## CN3Nb4 [Amm2, no. 38]
HSE06 hybrid DFT results
calculated band gap: 0.0 eV

## In2S2Se [R-3m, no. 166]
rVV10 results
remark: doubtful: the gap is so narrow that the bands may be crossed or inverted
calculated band gap: 0.1 eV

## S5SeV3 [P3m1, no. 156]
HISS results
calculated band gap: 0.0 eV

## BHfPt3 [Pm-3m, no. 221]
AM05 results
calculated band gap: 0.0 eV

## AlInP2 [P-4m2, no. 115], biaxially strained by +1% in the (110) plane
r2SCAN meta-GGA results
calculated band gap: 1.8 eV
observed: In0.5Al0.5P (zincblende random alloy, F-43m): smallest direct gap 2.6 eV (film, low-temperature optical absorption)

## CdMgO3Zn [P3m1, no. 156], at p = 15 GPa
HSE06 hybrid DFT results
calculated band gap: 2.0 eV

## MgSe2TeZn2 [Cm, no. 8]
evGW@r2SCAN results
calculated band gap: 2.1 eV

## Cl6Cs2IrNa [P-3m1, no. 164]
mBJ results
calculated band gap: 2.9 eV

## MoNNb [P31m, no. 157]
r2SCAN meta-GGA results
calculated band gap: 0.0 eV

## ClNa2O6Sc [R-3, no. 148]
HSE06 hybrid DFT results
calculated band gap: 3.1 eV

## Heusler Cu2InSc [Fm-3m, no. 225], under biaxial strain of +2% in the (001) plane, other dimensions fixed
DFT-LDA results
calculated band gap: 0.0 eV

## CGeSi6Sn4 [C2, no. 5], biaxially strained by +2.4% in the (001) plane
DFT (PBEsol) results
calculated band gap: 0.0 eV

## Ba2CrO4 [I4/mmm, no. 139]
MN15-L results
calculated band gap: 0.0 eV

## BiOS2Sb [Ima2, no. 46], in the YBiOS2 lattice
HSE06 hybrid DFT results
calculated band gap: 1.4 eV

## AlCaIr2Nb [I-4m2, no. 119]
LDA (VWN) results
calculated band gap: 0.0 eV

## InLaLi2O4 [I-42m, no. 121]
PBEsol+D3(BJ) results
calculated band gap: 3.0 eV

## AgF6KRbRh [F-43m, no. 216]
WC results
calculated band gap: 1.3 eV

## O5PbTi2 [Pmmn, no. 59], at p = 6 GPa
HSE06 hybrid DFT results
calculated band gap: 3.0 eV

## GaIr2Sc3 [P4/mmm, no. 123]
HSE06 hybrid DFT results
calculated band gap: 0.0 eV

## HgCN2 (mercury(II) cyanamide) [R-3m, no. 166], in the CdCN2 lattice
DFT-LDA results
calculated band gap: 0.7 eV

## Co5Fe4 [I4/mmm, no. 139], in the Fe4Pd5 lattice
HISS results
remark: doubtful: it relaxed to a cell whose proportions differ from the given one's by over 8%
calculated band gap: 0.0 eV

## Hf3S3Se2Te [Cm, no. 8]
HSE06+D3(BJ) results
calculated band gap: 0.6 eV

## SSeZn2 [I-42d, no. 122], biaxially strained by -1% in the (110) plane
DD-RSH-CAM results
calculated band gap: 3.4 eV

## Se6SnTi2 [R-3, no. 148]
r2SCAN+D3(BJ)-ATM results
calculated band gap: 0.0 eV

## AlGaLu6N2 [Fm-3m, no. 225], in the Sc6AlGaN2 lattice
DFT (PBEsol) results
calculated band gap: 0.0 eV

## Br6GeRbSc [P312, no. 149]
HSE06 hybrid DFT results
calculated band gap: 3.9 eV

## CuGeTe [Pmn2_1, no. 31], in the PdGeTe lattice
optPBE-vdW results
calculated band gap: 0.0 eV

## GaNbO4 [Cmcm]
r2SCAN meta-GGA results
calculated band gap: 4.2 eV

## TiPtSi [F-43m], at 8 GPa
DD-r2SCANH results
calculated band gap: 1.4 eV

## Al4LuS8Sc [C2/m, no. 12], in the LuScIn4S8 lattice
HSE06 hybrid DFT results
calculated band gap: 0.0 eV

## PdInSn [F-43m]
HSE03 results
calculated band gap: 0.0 eV

## AlN (aluminum nitride) [F-43m, no. 216]
DFT-LDA results
calculated band gap: 3.2 eV
observed: band gap 5.4 eV (zincblende, indirect)